Simulation summary

We ran DFT (r2SCAN) on the (213) surface of Pt2Si in I4/mmm and found that its work function Φ is 5.2 eV. As measured, Pt2Si (I4/mmm) has a work function of 5.17 eV (photoemission in ultrahigh vacuum).